First-principles data

At the rev-vdW-DF2 level, gallium(III) nitride (GaN) [P6<sub>3</sub>/mmc, #194] shows a volume of 15.8 Å³/atom. Measurements on GaN (P63mc) find a volume of 11.52 Å³/atom (diffraction).
According to DFT-PBE, Ba2SbTaO6 [R-3] has a formation energy from the elements of -2.52 eV/atom.
According to DFT-HSE06, a freestanding sheet of magnesia (MgO) has a calculated band gap of 4.30 eV.
At the DFT-PBEsol level, SnWO5 [Pm] (+4.5% shear strain between [001] and [010]) shows a d<sub>min</sub>(W–first shell) of 1.800 angstrom and a distance from W to its farthest first-shell neighbor of 2.047 angstrom.
According to DFT-r2SCAN, SnGeSi2O8 [Imm2] (+2% biaxial strain in the (010) plane, other dimensions held) has an effective mass of electrons of 0.30 mₑ.
At the DFT-r2SCAN level, Sr2In2O5 [Ima2] (on the lattice of Ba2In2O5) shows a calculated band gap of 1.30 eV.
According to DFT (LDA), ordered NaTa<sub>0.5</sub>Nb<sub>0.5</sub>O<sub>3</sub> [R3, #146] (remark: doubtful: it includes the strain energy of another functional's geometry) has a formation energy from the elements of -2.89 eV/atom.
According to GFN1-xTB (tight binding), AlB3N4 [Imm2] (at 8 GPa) has a volume of 8.9 Å³/atom.
At the SCAN level, wurtzite boron monophosphide ((0001) in-plane biaxial strain of +1%) shows a lowest optical-branch frequency at the BZ center (negative for an imaginary mode) of 222.0 1/cm.
At the PET-MAD-S 1.6 (machine-learned potential) level, SnPb4Si [P3m1] shows a volume of 36.4 Å³/atom.
At the DFT-PBEsol level, ZrCr2MoN4 [P3m1] (P3m1 order with 6% unlike pairs) (remark: doubtful: the run may have ended in a false, metastable or unconverged electronic or spin state) shows a mass per unit volume of 7.722 g/cm³, a nearest-neighbor distance averaged over all atoms of 2.080 angstrom, a lattice constant a of 2.810 angstrom and a lattice parameter c of 21.83 angstrom.
At the MACE-MPA-0 (machine-learned potential) level, KYHf<sub>2</sub>Te<sub>6</sub> [Amm2, #38] shows a formation energy from the elements of -0.81 eV/atom.
At the HSE06@PBE level, a freestanding sheet of GeInSbTe<sub>4</sub> (remark: doubtful) shows an E<sub>vac</sub> − E<sub>VBM</sub> of 5.34 eV.
At the EAM (force field) level, PdCuAl<sub>2</sub> [P-3m1, #164] shows an elastic tensor component C<sub>11</sub> of 79.61 GPa, an elastic tensor component C<sub>12</sub> of 111.0 GPa, an elastic tensor component C<sub>13</sub> of 86.48 GPa, an elastic tensor component C<sub>33</sub> of 118.6 GPa and an elastic tensor component C<sub>44</sub> of 31.31 GPa.
According to DFT-PBEsol, ordered Hf<sub>0.5</sub>Zr<sub>0.5</sub>AsP [Pm, #6] (+2.4% strain applied along the [100] axis) has an average DOS within approximately ±0.4 eV of the Fermi level of 0.167 states/eV per atom.
According to DFT-PBEsol, AsAlNSb [P3m1, #156] (remark: doubtful: it includes the strain energy of another functional's geometry) has a formation energy from the elements of 0.37 eV/atom.
At the DFT-PBE level, Ni<sub>3</sub>Au<sub>3</sub>Sn<sub>2</sub> [R-3m, #166] shows a formation energy from the elements of -0.04 eV/atom.
At the DFT (LDA) level, Cs<sub>2</sub>Tl<sub>2</sub>Br<sub>3</sub>F<sub>3</sub> [R3m, #160] (remark: doubtful) shows an orientationally averaged effective hole mass (harmonic average) of 1.363 mₑ.
According to PET-OMat-S (machine-learned potential), NbMnC [I-4m2, #119] has a shear modulus (VRH average) of 54.44 GPa, a VRH-averaged elastic modulus E of 143.6 GPa, an elastic tensor component C<sub>11</sub> of 323.5 GPa, an elastic tensor component C<sub>12</sub> of 111.2 GPa, an elastic tensor component C<sub>13</sub> of 72.76 GPa and an elastic tensor component C<sub>33</sub> of 142.2 GPa.
At the DFT-r2SCAN level, TaVIr<sub>2</sub> [P4/mmm, #123] (remark: doubtful: it includes the strain energy of another functional's geometry) shows a formation energy from the elements of -0.58 eV/atom.
At the DFT (LDA) level, a freestanding sheet of Ga<sub>4</sub>N<sub>3</sub>Cl<sub>3</sub> (uniaxial strain ε<sub>xx</sub> = +2%, x ∥ shortest lattice vector) shows an in-plane transverse strain of -0.805 %.
At the DFT-PBEsol level, Al3PAs2 [P3m1] shows a calculated band gap of 1.31 eV.
According to DFT-PBE, Co3Ni2Si10 [R-3m] (-2.4% biaxial strain in the (11-20) plane) has a lattice parameter c of 45.60 angstrom, a mass per unit volume of 5.058 g/cm³, a nearest-neighbor distance averaged over all atoms of 2.264 angstrom, a d<sub>min</sub>(Co–first shell) of 2.227 angstrom, a distance from Co to its farthest first-shell neighbor of 2.335 angstrom and an ε<sub>zz</sub> (z normal to the (11-20) plane) of 1.862 %.
According to SCAN, NbCu [P-6m2, #187] has a volume of 15.0 Å³/atom.
At the PET-OMat-S (machine-learned potential) level, Ga2Al2N3Sb [P3m1] shows a formation energy from the elements of -0.68 eV/atom.
At the PET-MAD-S 1.6 (machine-learned potential) level, niobium monophosphide (NbP) [I4<sub>1</sub>md, #109] (remark: without LO-TO splitting) shows a highest-frequency Γ mode without LO–TO splitting of 359 1/cm. In the lab, it shows a highest zone-centre phonon of 389.2 cm⁻¹ (non-centrosymmetric body-centred tetragonal (NbAs type), single crystal, 300 K, polarized micro-Raman).
At the Tersoff (force field) level, ordered Ge<sub>0.0625</sub>Si<sub>0.9375</sub> [P3m1, #156] (under +2.4% shear between [0001] and [11-20]) shows a ΔE vs. the undeformed cell of 1.668 meV/atom and a shear stress component of 1.102 GPa.
According to RPBE, titanium mononitride (TiN) ((001) in-plane biaxial strain of -2%) has a volume of 9.5 Å³/atom. In the lab, unstrained TiN (Fm-3m) shows a volume of 9.49 Å³/atom (diffraction).
At the DFT-PBEsol level, LaPt<sub>5</sub> [P6/mmm, #191] shows a volume of 18.3 Å³/atom. As measured, it has a volume of 18.42 Å³/atom (diffraction).
According to PET-MAD-S 1.6 (machine-learned potential), BaMg4La [F-43m] (remark: without LO-TO splitting) has a highest-frequency Γ mode without LO–TO splitting of 251 1/cm.
At the DFT-PBEsol level, rock-salt vanadium mononitride (remark: without LO-TO splitting) shows a highest-frequency Γ mode without LO–TO splitting of 391 1/cm.
According to LDA+SOC, RuCu<sub>3</sub> [P4/mmm, #123] (under +4.5% shear between [110] and [001]) has an average DOS within approximately ±0.2 eV of the Fermi level of 0.798 states/eV per atom and a mean Fermi velocity ⟨v<sub>F</sub>⟩ of 4.173 10⁵ m/s.